Calculated properties

ordered BeSe<sub>0.5</sub>S<sub>0.5</sub> [P-4m2, no. 115] by BLYP → V/N 16 Å3/atom
calcium fluoride [Fm-3m, no. 225] by r²SCAN+D4 → V/N 13 Å3/atom [expt.: volume = 13.59 Å³/atom (298 K, diffraction)]
FeCo<sub>4</sub> [I4/mmm, no. 139] by EAM (force field) → V/N 11 Å3/atom
TiS2 [P42/mnm] by SevenNet-l3i5 (machine-learned potential) → V/N 20 Å3/atom [expt.: TiS2 (C2/m): volume = 39.12 Å³/atom (diffraction)]